## InGaZnO$_{4}$ (P2/m), complex formed by lithium replacing zinc and nitrogen replacing oxygen, Ga and Zn ordered in rows, charge -1, spin 1/2, on the O site with 2 Ga and 2 Zn at a mean 2.03 Å, about Cs symmetry, nucleus: Ga with 4 O at 1.88 to 2.09 Å and 1 N at 1.90 Å, 1.9 Å from the atom with the most spin, mean of 2 alike
DD-PBE0 on HSE06 geometries results
quadrupole coupling eQVzz/h of ⁶⁹Ga: -22.0 MHz
net spin on the atom (in its Voronoi cell): -0.007 electrons

## non-crystalline In-Zn oxide of metal composition In:Zn = 1:3, O atom (bonded to 1 In and 3 Zn; 3.83 Å from the defect) at interstitial H (charge +1; as a hydroxyl; nearest metals Zn at 2.5 Å, Zn at 2.5 Å, Zn at 2.6 Å, Zn at 2.6 Å and Zn at 2.6 Å)
HSE06 on r2SCAN geometries results
remark: such values missed their lab check; a learned potential made the glass; includes a lasting rearrangement of the glass
quadrupole coupling C_Q of ¹⁷O: -2.22 MHz

## one Co atom on free-standing pristine monolayer 1T-PtS2
r2SCAN+rVV10 results
remark: not checked against measurements; a trap on the path costs more to leave
barrier to pass through the sheet from where it lands: 1.62 eV

## process SrBr(g) + e⁻ → Sr(g) + Br⁺(g) + 2e⁻
CCSD(T)//ωB97X-D3(BJ) results
remark: not checked against measurements
thermochemical threshold energy at 0 K: 15.22 eV

## pristine Ru(0001), tetrakis(dimethylamido)hafnium adsorbed on a full inhibitor layer of HCOOH (bound by HCOOH → CHO2* + ½ H2; 7.6 per nm²), less one molecule per cell,, supercell area of 1.57 nm²
r2SCAN+rVV10 results
remark: not checked against measurements
molecular adsorption energy (negative if bound): -0.95 eV

## Pd$_{5}$SnSi (P4/mmm)
r2SCAN results
lattice constant a: 3.974 Å
lattice constant c: 6.938 Å
lab value: a = 3.95, c = 6.959 Å (cell quoted from ICSD entry 649621)

## amorphous Si$_{36}$N$_{22}$C$_{28}$H$_{54}$ (SiCN:H, [H] = 39 at.%), reaction Si-N + CH3OH → Si-OCH3 + H-N of one molecule with one Si-N bond, one representative bond of length 1.76 Å between the attacked Si (bound to 4 N) and the departing N (bound to 1 H and 2 Si, at 112° and 113° to the bond)
transition-state theory on r2SCAN+rVV10 results
remark: not checked against measurements; the glass is a bond-switching model; may be several orders of magnitude too high; the highest of 2 saddles; no tunnelling or back reaction
log10 of the rate constant in s⁻¹ (once the molecule is beside the bond, 25 °C): -39.6
log10 of the rate per bond in s⁻¹ (in equilibrium with the gas at 1 bar, 25 °C): -39.6

## amorphous TiO$_{2}$ with 4.1 OH/nm², reaction [C4H10O3P]* + Ru(tmm)(CO)3 → [C4H10O3P]Ru(tmm)(CO)2* + CO (Ru(tmm)(CO)3 = tricarbonyl(trimethylenemethane)ruthenium) at a full inhibitor layer of butylphosphonic acid (bound by BuPO3H2 + OH* → PC4H10O3* + H2O; 3.4 per nm²), less one molecule per cell,, 1.46 nm² surface unit cell, gas-phase pressure of 10 Pa
transition-state theory on rev-vdW-DF2//r2SCAN+rVV10 results
remark: not checked against measurements; a lower path may exist; a spectator ligand has slipped on or left its metal; from a constrained structure, not a true saddle; one patch of a glass that a learned potential made; the constraint may raise the top; the reference layer relaxed to a lower form; the true top may be higher; with estimated vibrations
log10 of the net rate per site in s⁻¹, ignoring competing reactions (150 °C): -18.9
log10 of the net rate per site in s⁻¹, ignoring competing reactions (250 °C): -15.5
log10 of the net rate per site in s⁻¹, ignoring competing reactions (350 °C): -13.1

## monoclinic HfO$_{2}$, phosphorus replacing oxygen, charge -1, on the O site with 3 Hf at 2.04 to 2.14 Å, atom: O with 3 Hf at 2.07 to 2.16 Å and 1 O at 2.67 Å, 2.7 Å from the defect
PBEsol ΔSCF on r2SCAN geometries results
remark: such values missed their lab check
core-level O 1s binding-energy shift (relative to the same site in the perfect crystal): -0.60 eV
core-level O 1s binding-energy shift (relative to the mean over O's sites in the perfect crystal): -0.84 eV

## metal-ferroelectric-metal stack of (001)-oriented Pca2_1 ZrO$_{2}$ and Ni-terminated NiSi$_{2}$(001) at zero bias, monodomain ferroelectric 8 cation layers thick, NiSi$_{2}$ (CaF2 structure) constrained to its in-plane lattice, abrupt interfaces, polarization with respect to Fm-3m fluorite
PBEsol on r2SCAN+rVV10 geometries results
remark: not checked against measurements; the electrode is strained by up to 5.8%
out-of-plane electric field in the film (negative if it opposes the polarization): 0.9 MV/cm

## fluorine-on-oxygen substitutional defect in amorphous indium-gallium-zinc oxide (In:Ga:Zn molar ratio of 2:2:1), at an O site originally bonded to In at 2.12 Å, Zn at 2.13 Å, In at 2.19 Å, In at 2.25 Å, Fermi level at the conduction band minimum, against ½F2 and ½O2
HSE06 (relaxed in HSE06) results
remark: a learned potential made the glass; not checked against measurements; one site in one model; includes a lasting rearrangement of the glass
formation energy (charge -1): 0.38 eV

## cluster of 3 ruthenium atoms on an octahedrally coordinated (1T) PtSe$_{2}$ monolayer, lowest-lying isomer found, unreacted with the support
PBEsol results
remark: the same calculation in r2SCAN+rVV10 missed its lab check; rests on an intact structure that is metastable against reacting with the surface; the flat form isn't level
binding energy per atom against isolated adatoms (positive if bound): 0.58 eV
energy per atom relative to the bulk metal: 3.22 eV
binding energy per atom against free atoms (positive if bound): 4.55 eV

## Cu2O(100) with 5.6 bridging OH per nm² (a model of copper's native oxide), reaction O-H* + HfCp(OMe)3 → O-Hf(OMe)3* + CpH (HfCp(OMe)3 = (cyclopentadienyl)trimethoxohafnium), 1.43 nm² cell
r2SCAN+rVV10 results
remark: this method missed its lab check on barriers
activation barrier (from the adsorbed state): 0.92 eV
transition-state energy (relative to the separated reactants): -0.45 eV

## reaction (Cp)* → cyclo[CCHCHCHCH]* + H* on Si-terminated CoSi2(111) precovered with 16.1 Si per nm², A = 1.12 nm²
r2SCAN+rVV10//rev-vdW-DF2 results
remark: the same calculation in rev-vdW-DF2 missed its lab check on clean surfaces' barriers; the barrier may be too high, as the path starts above the reactants' lowest state
activation barrier from the adsorbed reactant: 1.64 eV
reverse activation barrier from the separately adsorbed products: 1.27 eV
energy of the transition state less that on the clean surface, both relative to the gas: 0.41 eV

## free-standing (001) slab of polar orthorhombic (Pca21) ZrO$_{2}$ with 6 cation layers, polar c axis, -1.5% in-plane biaxial strain, 1 OH⁻ on the P+ face and 1 H⁺ on the P− face per 26 Å²
r2SCAN+rVV10 results
remark: not checked against measurements; rough, as the bare film leaves this phase
energy change from the bare film (per pair of charges put on the faces, taking up H2O, negative if favorable): -1.040 eV

## gaseous Ge(NMe2), name: (dimethylamido)germanium
PBE0-D3(BJ)//ωB97X-D3(BJ) results
remark: not checked against measurements
vertical ionization energy: 6.55 eV
adiabatic ionization energy: 6.50 eV
vertical electron affinity: 0.18 eV